First-principles data

* trigonal RbK2GdV2O8 in P-3m1, No. 164: DFT (r2SCAN) volume per atom 16.9 Å³ per atom; vs experiment: volume 17.03 Å³/atom (diffraction)
* orthorhombic GaTeCl in Pnnm, No. 58: DFT (PBE) formation energy per atom -0.74 eV atom⁻¹
* tetragonal cesium chromium trichloride in I4/mcm, No. 140: r2SCAN+U theoretical smallest valence-to-conduction band separation at the same k-point 0.63 eV
* tetragonal Tl2NiCoCl6 in P4/mmm, No. 123: r2SCAN+U density ρ 5.31 g/cc, decomposition energy ΔEd (compound minus competing phases) 35 meV per atom
* monoclinic RbCr5S8 in C2/m, No. 12: hybrid DFT (HSE06) HSE06 band gap reduction on ferromagnetic spin alignment 0.28 eV, HSE06 energy gap of the FM spin configuration 1.76 eV
* Pb2Bi2O4Te in I4/mmm: hybrid DFT (HSE06) decomposition energy ΔEd (compound minus competing phases) 35 meV per atom
* cubic Rb2AgAu in Fm-3m, No. 225: DFT (r2SCAN) formation energy per atom -0.07 eV atom⁻¹
* cubic CrSeI in F-43m, No. 216: r2SCAN+rVV10 formation energy per atom -0.73 eV atom⁻¹
* BaRh2O4 in C2/m, no spin: DFT (r2SCAN) formation energy per atom -1.55 eV atom⁻¹
* hexagonal KNbO2 in P63/mmc, No. 194: hybrid DFT (HSE06) total magnetic moment per atom 0.00 μB/atom
* orthorhombic Cs2LiVS4 in Fddd, No. 70: DFT (PBE) formation energy per atom -1.24 eV atom⁻¹
* orthorhombic terbium tritelluride in Cmcm, No. 63: r2SCAN+rVV10 (remark: 4f moments left out) total magnetic moment per atom 0.00 μB/atom
* rhombohedral NaBiAl2O6 in R3, No. 146: DFT (r2SCAN) density ρ 5.97 g/cc, decomposition energy ΔEd (compound minus competing phases) 92 meV per atom, crystal binding energy relative to isolated atoms 4.96 eV atom⁻¹
* W2CoP2 in P-4m2: DFT (r2SCAN) formation energy per atom -0.33 eV atom⁻¹
* Hf5Ni2Bi in I4/mcm: DFT (r2SCAN) volume per atom 19.9 Å³ per atom
* orthorhombic Sr2CrRuO6 in Cmc21, No. 36: PBE+U maximum local magnetic moment 2.21 Bohr magnetons, net magnetization 0.00 T, E(lowest non-FM order) − E(FM) -250 meV per magnetic atom
* trigonal Ta2Ni6B7 in P-3, No. 147: DFT (PBE) theoretical VBM–CBM gap 0.00 eV
* rhombohedral V2ON in R-3m, No. 166: DFT (PBE) total magnetic moment per atom 0.00 μB/atom
* triclinic Rb2FeI4 in P-1, No. 2: r2SCAN+U+rVV10 volume per atom 42.9 Å³ per atom
* triclinic CaY2SnO6 in P-1, No. 2: DFT (PBE) volume per atom 14.7 Å³ per atom
* LiRh2SbO6 in P312: DFT (PBE) theoretical smallest valence-to-conduction band separation at the same k-point 1.63 eV
* hexagonal VB4N4 in P63/mmc, No. 194: DFT (r2SCAN) volume per atom 6.6 Å³ per atom
* Li4H(NH2)3 in P1: hybrid DFT (HSE06) volume per atom 8.5 Å³ per atom
* tetragonal TiTaO4 in I-4m2, No. 119: DFT (r2SCAN) theoretical VBM–CBM gap 0.00 eV
* orthorhombic Ca2MgSb2 in Cmc21, No. 36, without spin polarization: DFT (r2SCAN) density ρ 3.84 g/cc, crystal binding energy relative to isolated atoms 3.26 eV atom⁻¹
* BaAl2TeSe3 in C2: HSEsol theoretical VBM–CBM gap 3.45 eV
* CsYMnSe3 in Cmcm: DFT (r2SCAN) maximum local magnetic moment 4.15 Bohr magnetons, net magnetization 0.00 T, E(lowest non-FM order) − E(FM) -63 meV per magnetic atom
* Li5Mn2CoP2H4 in Fmmm: DFT (r2SCAN) formation energy per atom -0.44 eV atom⁻¹
* tetragonal PtPb3Bi in P42/mnm, No. 136: r2SCAN+rVV10 volume per atom 27.0 Å³ per atom
* trigonal LuHfSbO6 in P-31c, No. 163: r2SCANh volume per atom 12.8 Å³ per atom
* SrGa2SiSe6 in P1: DFT (PBE) formation energy per atom -0.84 eV atom⁻¹
* Be2B2O5 in Cmc21: hybrid DFT (HSE06) theoretical VBM–CBM gap 9.53 eV